First-principles data

MACE-MPA-0 (machine-learned potential) predicts that MgCd2Te3 [Cmc21] (on the lattice of MgHg2Te3) (remark: without LO-TO splitting) has a maximum zone-center phonon frequency (no LO-TO splitting) of 226 cm-1.

r2SCAN+rVV10 gives AsAt₃ [R3̄, #148] an E_f of -0.4 eV/atom.

PBEsol gives MgCdS2 [R3m] (+1% uniaxial strain along [0001], other dimensions held) an E(ε) − E(0) of 0.537 meV atom⁻¹ and a tension-positive uniaxial stress of 0.928 GPa.

PBEsol gives MgCa2F6 [P-31m] a CBM effective mass of 0.56 m_0.

HSE06 gives Au₂Pt₃Rh₃Zn₄ [I4/mmm, #139] (uniaxial strain ε = -1.6% along [001]) a mean atomic volume of 15 Å³ per atom.

HISS predicts that AuNTi₃ [Pm3̄m, #221] (+3% biaxial strain parallel to (001), zero out-of-plane strain) (remark: doubtful: the cells may be in different spin or electronic states, so their differences needn't come from the stated change) has a lowest zone-center optical phonon frequency (negative if imaginary) of 118.1 cm-1.

PBEsol gives Hg₆MgTe₇ [R3m, #160] (uniaxial strain ε = +0.8% along [0001]) an E(ε) − E(0) of 0.343 meV atom⁻¹ and a tension-positive uniaxial stress of 0.405 GPa.

HSE06 gives Heusler InMnPd₂ a net magnetic moment μ of 1.2 μB per atom.

r2SCAN+rVV10 predicts that Hf₂Se₄SnTe₂ [P3m1, #156] has an electronic DOS in a window of about ±0.2 eV centered on the Fermi energy of 0.147 states/eV per atom, a polycrystalline shear modulus in the Voigt-Reuss-Hill approximation of 18.23 GPa, a VRH Young's modulus of 45.63 GPa, an elastic stiffness coefficient c11 of 97.56 GPa, an elastic stiffness coefficient c12 of 25.93 GPa and an elastic stiffness coefficient c13 of 9.43 GPa.

optPBE-vdW predicts that CuGeTe [Pmn2₁, #31] has an electronic DOS in a window of about ±0.2 eV centered on the Fermi energy of 0.506 states/eV per atom.

SOGGA predicts that BGd₂ [R3̄m, #166] has an electronic DOS in a window of about ±0.2 eV centered on the Fermi energy of 1.540 states/eV per atom, an average band velocity magnitude at E_F of 1.694 10⁵ m/s, a spin polarization near E_F of -9.28 % and a largest local magnetic moment (spin contribution) of 6.968 μB.

mTASK gives Al₂BaO₆Ti [R3̄, #148] a theoretical energy band gap of 4.5 eV.

MACE-MPA-0 (machine-learned potential) gives Cu₂FeGa₄ [I4/mmm, #139] (-3% biaxial strain parallel to (100), zero out-of-plane strain) a lowest zone-center optical phonon frequency (negative if imaginary) of 29.67 cm-1.

PBEsol gives InPd₂Y [Fm3̄m, #225] an EPC constant λ of 0.617 and a mean free path l_e of conduction electrons at room temperature of 5.090 nm.

r2SCAN+D3(BJ) predicts that NaHTe [P21/m] has a static dielectric constant κ of 9.

PET-MAD-S 1.6 (machine-learned potential) predicts that TiNbGe2Si2 [F222] has a B_0 of 139 GPa.

PBE0 predicts that rhombohedral silver fulminate (AgCNO) (at p = 8 GPa) has a theoretical minimum direct band gap of 5.124 eV.

WC predicts that NaCu2PSe4 [I-42m] has a theoretical minimum direct band gap of 0.859 eV.

r2SCAN+SOC gives Al₆AsBP₆ [R3m, #160] (remark: doubtful: it includes the strain energy of another functional's geometry) an E_f of -0.6 eV/atom.

HISS gives AuNi₂Zn₃ [P4/mmm, #123] an electronic DOS in a window of about ±0.2 eV centered on the Fermi energy of 0.250 states/eV per atom.

LDA predicts that Ga₆Sr [P4/mmm, #123] (remark: doubtful: it includes the strain energy of another functional's geometry) has an E_f of -0.3 eV/atom.

PET-MAD-S 1.6 (machine-learned potential) gives beta-MoGe2 [I4/mmm] (-3.6% uniaxial strain along [100]) a mean atomic volume of 15 Å³ per atom. In the lab, unstrained MoGe2 (Pnma) shows a volume of 15.65 Å³/atom (diffraction).

mBEEF gives Zr4MgSn [I422] (on the lattice of Zr4AlSn) an electronic DOS in a window of about ±0.2 eV centered on the Fermi energy of 0.949 states/eV per atom.

HSE12s gives AlBi₃Ga₄P₂ [Cm, #8] a theoretical energy band gap of 0.0 eV.

PBEsol predicts that Cd2Zn3Se5 [R3m] (on the lattice of Mg2Zn3Se5) has a lowest zone-center optical phonon frequency (negative if imaginary) of 23.00 cm-1.

r²SCAN gives AlMgNi₂ [P4/mmm, #123] (uniaxial strain ε = +1.5% along [110]) an a-axis lattice constant of 2.908 Å, a lattice constant c of 6.059 Å, a mass density of 5.467 g cm⁻³, an average nearest-neighbour interatomic distance of 2.499 Å, a d_min(Mg–first shell) of 2.643 Å and a maximum first-shell Mg–neighbour separation r_max of 3.030 Å.

PET-OMat-S (machine-learned potential) gives muriate of potash [P6₃/mmc, #194] a lowest zone-center optical phonon frequency (negative if imaginary) of 58.24 cm-1.

r²SCAN predicts that Pd3Cu2In [P-6m2] has an electronic DOS in a window of about ±0.2 eV centered on the Fermi energy of 0.919 states/eV per atom, a ħω_p (directional average) of 5.116 eV, an intraband plasma energy for polarisation parallel to the basal plane of 5.589 eV, a ħω_p,c of 4.006 eV, a direction-averaged ρλ of 9.472 10⁻¹⁶ Ω m² and a resistivity–mean free path product in the basal plane of 7.527 10⁻¹⁶ Ω m².

HSE06 gives Cd₂MgS₃ [P3m1, #156] ((0001) in-plane biaxial strain of -2%) a theoretical minimum direct band gap of 2.501 eV.

rev-vdW-DF2 predicts that brownmillerite-type C2A has a theoretical energy band gap of 3.7 eV.

PBEsol predicts that HfNScSn [P3̄m1, #164] has a B_0 of 139 GPa.

revPBE0+SOC predicts that TlNaCdSnS4 [I-4] has a theoretical energy band gap of 3.8 eV.